Simulation summary

Calculations on Ba2CaB2SeS5 (Cm) with DFT-HSE06 yield a calculated band gap of 3.02 eV. With vdW-DF-cx, we obtain for Ga$_{5}$N$_{2}$Sb$_{3}$ (R3m) a calculated band gap of 0.00 eV. Calculations on Al$_{4}$PdNiRu$_{4}$ (Amm2) (ε_[001] = -1.5%, uniaxial) with DFT-HSE06 yield a calculated band gap of 0.00 eV. Calculations on C49 HfGe$_{2}$ (-0.75% isotropic strain within the (001) plane) with DFT-HSE06 yield a calculated band gap of 0.00 eV. In the lab, unstrained HfGe2 (Cmcm) shows a band gap of 0 eV (a metal, no gap). Calculations on Zn$_{2}$Li$_{2}$PSb (R3m) with DFT (LDA) (remark: doubtful: the gap is so narrow that the bands may be crossed or inverted) yield a calculated band gap of 0.12 eV. With GW (G₀W₀@PBEsol), we obtain for InBN2 (P-4m2) a calculated band gap of 1.57 eV. Calculations on AlYO$_{3}$ (Pnma) (ε_[100] = +1.2%, uniaxial) with WC yield a calculated band gap of 5.55 eV. Calculations on ordered GaAs$_{0.8}$Sb$_{0.2}$ (I-4m2) (fixed In$_{5}$As$_{4}$Sb cell) with HSEsol yield a calculated band gap of 0.00 eV. Calculations on ZrNbCN (Pmm2) with DFT-PBEsol yield a calculated band gap of 0.00 eV. With GW (G₀W₀@PBEsol), we obtain for Al5C3N (P63mc) a calculated band gap of 1.65 eV. As measured, Al5C3N (alloy, P63/mmc) has a band gap of 2.2 eV. Calculations on ScGe (P2$_{1}$/m) with BEEF-vdW yield a calculated band gap of 0.00 eV. Calculations on SrMgSi4 (P6/mmm) with DFT-r2SCAN yield a calculated band gap of 0.00 eV.